{"compound": "orthorhombic dicalcium silicide", "method": "r2SCAN+rVV10", "E_form [eV atom⁻¹]": -0.56, "experiment": "formation enthalpy = -168 kJ/mol (powder, 298 K, Knudsen effusion mass spectrometry and microbalance)"}
{"compound": "ScAuSi", "space_group": "P63mc", "method": "DFT-r2SCAN", "E_form [eV atom⁻¹]": -0.80}
{"compound": "anti-PbCl2-type dicesium sulfide", "method": "r2SCAN+rVV10", "E_form [eV atom⁻¹]": -1.28, "experiment": "formation enthalpy = -360 kJ/mol, or -1.24 eV/atom (298 K)"}
{"compound": "KLi₂Pd₃ intermetallic", "space_group": "P6/mmm, hexagonal", "method": "DFT-r2SCAN", "E_form [eV atom⁻¹]": -0.23}
{"compound": "DyMg₅CuAg₃ intermetallic", "space_group": "R3m, rhombohedral", "method": "DFT-r2SCAN", "E_form [eV atom⁻¹]": -0.18}
{"compound": "SrAgPb intermetallic", "space_group": "P6₃/mmc, hexagonal", "method": "r2SCAN+rVV10", "E_form [eV atom⁻¹]": -0.44}
{"compound": "scandium gallium bromide Sc₃GaBr₃", "space_group": "Pm3̄m, cubic", "method": "r2SCAN+rVV10", "E_form [eV atom⁻¹]": -1.30}
{"compound": "lithium magnesium silicide Li₂MgSi", "space_group": "F4̄3m, cubic", "method": "DFT-r2SCAN", "E_form [eV atom⁻¹]": -0.26}
{"compound": "potassium palladium silicide KPd₂Si₂", "space_group": "I4/mmm, tetragonal", "method": "DFT-PBE", "E_form [eV atom⁻¹]": -0.36}
{"compound": "Cs₃Sb₂I₆Br₃", "space_group": "R3m, rhombohedral", "method": "r2SCAN+rVV10", "E_form [eV atom⁻¹]": -1.12}
{"compound": "hafnium palladium antimonide Hf₂PdSb₃", "space_group": "P4̄m2, tetragonal", "method": "DFT-r2SCAN", "E_form [eV atom⁻¹]": -0.54}
{"compound": "KSi2BO6", "space_group": "I41/a", "method": "r2SCAN+rVV10", "E_form [eV atom⁻¹]": -2.88}
{"compound": "NaNbO3", "space_group": "R3m", "method": "r2SCAN+rVV10", "E_form [eV atom⁻¹]": -2.75, "experiment": "NaNbO3 (Pbcm): formation enthalpy = -1315.9 kJ/mol (298 K)"}
{"compound": "niobium nitride Nb₅N₇", "space_group": "C2/m, monoclinic", "method": "DFT-r2SCAN", "E_form [eV atom⁻¹]": -1.13}
{"compound": "Ta₂MoSn intermetallic", "space_group": "P4₂/mmc, tetragonal", "method": "DFT-r2SCAN", "E_form [eV atom⁻¹]": -0.09}
{"compound": "Mo5Ni3P4", "space_group": "Pm", "method": "DFT-r2SCAN", "E_form [eV atom⁻¹]": -0.47}
{"compound": "LaHSe", "space_group": "P-6m2", "method": "DFT-r2SCAN", "E_form [eV atom⁻¹]": -1.74}
{"compound": "ZnAl2GeN4", "space_group": "Cmc21", "method": "r2SCAN+rVV10", "E_form [eV atom⁻¹]": -1.02}
{"compound": "AlGeTe₃", "space_group": "R3̄, rhombohedral", "method": "r2SCAN+D4", "E_form [eV atom⁻¹]": -0.30}
{"compound": "CeCl₂F₂", "space_group": "I4/mmm, tetragonal", "method": "r2SCAN+rVV10", "E_form [eV atom⁻¹]": -3.04}
{"compound": "La₂Te₃Cl", "space_group": "P2₁/c, monoclinic", "method": "DFT-r2SCAN", "E_form [eV atom⁻¹]": -1.97}
{"compound": "Mo₃Re intermetallic", "space_group": "Fm3̄m, cubic", "method": "DFT-r2SCAN", "E_form [eV atom⁻¹]": 0.01}
{"compound": "AuPb2", "space_group": "I4/mcm", "method": "DFT-r2SCAN", "E_form [eV atom⁻¹]": -0.08, "experiment": "formation enthalpy = -1.5 kcal/mol (298 K)"}
{"compound": "AlBS₃", "space_group": "Cc, monoclinic", "method": "DFT-r2SCAN", "E_form [eV atom⁻¹]": -0.79}